Simulation summary

With PET-OMAD-S (machine-learned potential), we obtain for HfTiGe2 (Amm2, no. 38) (+1% biaxial strain parallel to (001)) a cell volume per atom of 17.1 A^3/atom.
Calculations on CdZnAsCl (P3m1) with PBE+D3(BJ) yield a cell volume per atom of 27.1 A^3/atom.
As measured, unstrained TiO2 (Pbca) has a volume of 10.72 Å³/atom (diffraction). With PBE, we obtain for brookite titanium dioxide (ε_[010] = +1.5%, uniaxial) a cell volume per atom of 11.1 A^3/atom.
Calculations on Ba2CuNi2O5 (Cmmm, no. 65) with PBE+U yield a cell volume per atom of 15.5 A^3/atom.
With PBEsol+D3(BJ), we obtain for CuAlCl2Br2 (Cm, no. 8) (remark: doubtful: it includes the strain energy of another functional's geometry) an E_f of -1.08 eV atom⁻¹.
With PBE, we obtain for PbTiN2 (P-6m2, no. 187) a net magnetization of 0.25 μB per atom.
With PBEsol, we obtain for Ru4GeSi (P-6m2, no. 187) an electronic DOS in a window of about ±0.2 eV centered on the Fermi energy of 1.323 states/eV per atom, a spin polarization P close to the Fermi level of -21.98 % and a highest spin moment of any atom of 0.483 μB.
Calculations on Ge2SbGaTe5 (P3m1, no. 156) (-1.2% biaxial strain parallel to (0001)) with LDA (remark: doubtful: the k-mesh, or the interpolation on it, may be too coarse) yield an electronic DOS in a window of about ±0.2 eV centered on the Fermi energy of 0.324 states/eV per atom.